Simulation summary

Measurements on O2Te (P41212) find a volume of 14.66 Å³/atom (diffraction). r2SCAN+rVV10 predicts that tetragonal O$_2$Te [P4$_1$2$_1$2, no. 92] has a mean atomic volume of 16.9 Å^3/atom.
r2SCAN gives CsVWO6 [C2] a mean atomic volume of 14.7 Å^3/atom.